Computed values

Ti6GaSb (#187), at 7.5 GPa | GGA-PBE | V/N 16.2 A^3/atom
SnSi5Ge6 (#115) | revPBE | V/N 23.6 A^3/atom
β-CdH2O2, +3% uniaxial strain along [11-20] | rev-vdW-DF2 | CBM effective mass 0.31 mₑ
wurtzite InP (P63mc) | HSE06@PBE | computed direct band gap 1.311 eV [observed: InP (P63mc): band gap 1.42 eV (nanostructure, 300 K, photoluminescence)]
Ag2CdTl (#25), -1% uniaxial strain along [100] | PET-MAD-S 1.6 (machine-learned potential) | strain energy 0.261 meV/atom | uniaxial stress (tension positive) -0.416 GPa
PbGe (#119) | GGA-PBEsol | a-axis length 5.602 Å | unit-cell edge length c 3.158 Å | calculated density 9.378 g/cm3 | average nearest-neighbour interatomic distance 2.910 Å | smallest separation between any lead atom and another atom 2.910 Å
Zr5Al2C3 (#166), -2.4% uniaxial strain along [0001] | PET-OMAD-S (machine-learned potential) | strain energy 5.154 meV/atom | uniaxial stress (tension positive) -4.508 GPa
ordered AlP0.5As0.5 (#5) | GGA-PBEsol (remark: doubtful: it includes the strain energy of another functional's geometry) | formation energy -0.50 eV per atom
ordered Ge0.5Si1.5C3 (#160) | rev-vdW-DF2 | a-axis length 2.816 Å | unit-cell edge length c 44.41 Å | calculated density 3.740 g/cm3 | average nearest-neighbour interatomic distance 1.744 Å | smallest first-neighbour distance of silicon 1.819 Å | longest Si bond length in the first coordination shell 2.386 Å
ScGa2AlO6 (R3), +4.5% shear strain between [0001] and [11-20] | GGA-PBE | computed direct band gap 3.464 eV
HfGe4SiN8 (#160), +1.6% biaxial strain in the (10-10) plane | SCAN | computed band-gap energy 1.98 eV
ordered RuGe0.5Si0.5 (#31) | LDA | computed band-gap energy 0.00 eV [observed: RuGe0.5Si0.5 (alloy, P213): band gap 0.2 eV (electrical transport)]